First-principles data

Compound & Space group & Method & V/N [Å3/atom] & lab value \\
\hline
KAgF4 & I4/mcm & r2SCAN+rVV10 & 15.9 & volume = 16.17 Å³/atom (diffraction) \\